DFT results

orthorhombic Ag1 Cu1 Y2 (space group Amm2) by PET-OMat-S (machine-learned potential) (remark: without LO-TO splitting) → maximum zone-center phonon frequency (no LO-TO splitting) 155 1/cm
trigonal F2 O6 P2 Se1 (space group P3̄) by r²SCAN+D3(BJ) → formation energy from the elements -1.89 eV atom⁻¹
α-tin monosulfide (space group Pnma), +3% biaxial strain in the (100) plane, other dimensions held by HSE06 (remark: doubtful: the result may owe much to the strain of another method's geometry) → calculated bandgap energy 1.84 eV [experiment: unstrained SnS (orthorhombic (GeS-type, Pnma)): band gap 1.16 eV (single crystal, 20 K, x-polarised optical absorption)]
K2ScO6Cl (space group Fm-3m) by HSE06 → calculated bandgap energy 2.47 eV
Mg3HgTe4 (space group Cmmm) by rMGGAC (remark: doubtful: the gap is so narrow that the bands may be crossed or inverted) → calculated smallest direct gap 0.205 eV
monoclinic Ag2 Hg1 S1 Sn1 Te3 (space group Cm) by r²SCAN → modulus of rigidity (Hill average) 13.24 GPa, isotropic Young's modulus in the Voigt–Reuss–Hill (VRH) scheme 35.80 GPa, Hill-averaged Poisson ratio 0.352, vL (polycrystal) 3.039 km s⁻¹, speed of sound (shear waves, polycrystal) 1.451 km s⁻¹, elastic-constant Debye temperature TD 154.1 K
Hg6SeTe5 (space group Pmm2) by r²SCAN+rVV10 → atomic volume 33.7 Å³ per atom
monoclinic ordered Ta₀.₅Nb₀.₅As₂ (space group Cm), -3% uniaxial strain along [001] by WC → atomic volume 17.5 Å³ per atom